Calculated properties

Within DFT (r2SCAN), olivine-type magnesium thioaluminate is found to have a mean atomic volume of 19 Å^3/atom. As measured, it has a volume of 19.10 Å³/atom (diffraction).
rhombohedral Co₄GaGe₃ (R3) was studied in DFT (PBEsol), where its mean atomic volume equals 12 Å^3/atom.
trigonal Zn₂Fe(PO₄)₂ (P3̄) was studied in r²SCAN+U, where its mean atomic volume equals 12 Å^3/atom.
Within DFT (PBEsol), hexagonal Ta₄GaC₃ (P6₃/mmc) is found to have a mean atomic volume of 12 Å^3/atom.
orthorhombic NbWNi₆ (Pmm2) was studied in DFT (r2SCAN), where its mean atomic volume equals 12 Å^3/atom.
Within DFT (r2SCAN), tetragonal KPd₆Se₂ (P4/mmm) is found to have a mean atomic volume of 19 Å^3/atom.
TaSe2 (P63/mmc) was studied in vdW-DF-cx, where its mean atomic volume equals 21 Å^3/atom. As measured, TaSe2 (P63/mmc) has a volume of 21.58 Å³/atom (diffraction).
Within DFT (r2SCAN), rhombohedral YB (R3̄m) is found to have a mean atomic volume of 17 Å^3/atom.
Within HSE06+D3, trigonal CdSb₄Te₇ (P3̄m1) is found to have a mean atomic volume of 30 Å^3/atom.
Within DFT (PBEsol), Sc3MgRu2 (P4/mmm) is found to have a mean atomic volume of 18 Å^3/atom.
Within DFT (r2SCAN), monoclinic rubidium tantalate is found to have a mean atomic volume of 17 Å^3/atom. Measurements on RbTaO3 (C2/m) find a volume of 16.53 Å³/atom (diffraction).
orthorhombic Pb₇In₁₆HfO₄₀ (Fmm2) was studied in DFT (r2SCAN), where its mean atomic volume equals 15 Å^3/atom.